We ran r2SCAN+rVV10 on RhLa$_4$Te$_3$ [P2/c] and found that its mean atomic volume is 33 Å3/atom.
We ran r2SCAN on Hf3Cu4Si4 [Immm] and found that its mean atomic volume is 15 Å3/atom.
We ran r2SCAN on Gd2Tl3Sn3 [Pmmm] and found that its mean atomic volume is 27 Å3/atom.
When PtSr$_2$Ge [Cmcm] is calculated with r2SCAN+rVV10, the mean atomic volume is 25 Å3/atom.
We ran r2SCAN+rVV10 on GdAg3Te3 [R-3] and found that its mean atomic volume is 27 Å3/atom.
When TaMnCa$_2$O$_6$ [P-1] is calculated with r2SCAN, the mean atomic volume is 12 Å3/atom.
When InSb3Se6 [P21/m] is calculated with r2SCAN, the mean atomic volume is 29 Å3/atom.
When TaTiN [P3m1] is calculated with r2SCAN, the mean atomic volume is 13 Å3/atom.
We ran HSE06 on Bi$_6$O$_8$Te [R-3] and found that its mean atomic volume is 22 Å3/atom.
We ran HSEsol on Ga$_7$Ag$_8$YTe$_8$S$_8$ [P1] and found that its mean atomic volume is 25 Å3/atom.
When Re$_2$VO$_9$ [Cmc2$_1$] is calculated with r2SCAN+rVV10, the mean atomic volume is 15 Å3/atom. In experiments on it, the volume is 15.43 Å³/atom (293 K, diffraction).
We ran r2SCANh on Ta$_7$Cu$_{24}$PSe$_{32}$ [P-43m] and found that its mean atomic volume is 23 Å3/atom.
When CoNb$_3$ [Pm-3n] is calculated with r2SCAN, the mean atomic volume is 16 Å3/atom.
When Sn$_3$Ba$_2$O$_8$ [C2/m] is calculated with r2SCAN, the mean atomic volume is 16 Å3/atom.
We ran r2SCAN on Sr$_6$YScB$_6$O$_{18}$ [R-3] and found that its mean atomic volume is 13 Å3/atom. Experimentally, it has a volume of 12.62 Å³/atom (diffraction).
We ran r2SCAN on ordered Nd$_2$Zr$_{1.5}$Ti$_{0.5}$O$_7$ [R-3m] and found that its mean atomic volume is 14 Å3/atom.
When Al$_5$Pd$_6$ [Immm] is calculated with r2SCAN, the mean atomic volume is 15 Å3/atom.
When BaLi$_2$GeO$_4$ [I-42m] is calculated with HSE06+D3, the mean atomic volume is 12 Å3/atom.
We ran r2SCAN on SnRhLu [P-62m] and found that its mean atomic volume is 20 Å3/atom.
We ran r2SCAN+rVV10 on In$_{32}$CuAs$_7$P$_{24}$ [Cmm2] and found that its mean atomic volume is 26 Å3/atom.
We ran r2SCAN+U on Zn$_2$FeTi$_2$SbP$_6$O$_{24}$ [P1] and found that its mean atomic volume is 12 Å3/atom.
When chalcopyrite CuInSe2 [I-42d] is calculated with r2SCAN+rVV10, the mean atomic volume is 24 Å3/atom. Measurements on it find a volume of 24.29 Å³/atom (diffraction).
When MgY$_3$ [P6$_3$/mmc] is calculated with r2SCAN, the mean atomic volume is 31 Å3/atom.
When AuSc$_2$Ge [P2$_1$/m] is calculated with r2SCAN, the mean atomic volume is 20 Å3/atom.
We ran rev-vdW-DF2 on Sn$_2$Te$_3$ [R-3m] and found that its mean atomic volume is 32 Å3/atom.
When Mn$_4$CaSi$_5$O$_{15}$ [P-1] is calculated with r2SCAN+U, the mean atomic volume is 12 Å3/atom. Measurements on it find a volume of 11.68 Å³/atom (diffraction).
We ran HSE06 on monoclinic BiSrO$_3$ and found that its mean atomic volume is 15 Å3/atom. Experimentally, BiSrO3 (P21/c) has a volume of 15.38 Å³/atom (diffraction).
When ZrHf$_5$N$_5$ [C2/m] is calculated with r2SCANh, the mean atomic volume is 13 Å3/atom.
We ran HSE06 on SnTi$_{12}$Sr$_7$O$_{32}$ [Cm] and found that its mean atomic volume is 13 Å3/atom.
We ran r2SCAN on AlTa$_2$ZrC$_2$ [P6$_3$/mmc] and found that its mean atomic volume is 14 Å3/atom.
We ran r2SCAN on RhAl$_{15}$Ge$_{16}$O$_{48}$ [P312] and found that its mean atomic volume is 12 Å3/atom.
When Hg$_2$AuEu [Cmcm] is calculated with r2SCAN, the mean atomic volume is 25 Å3/atom.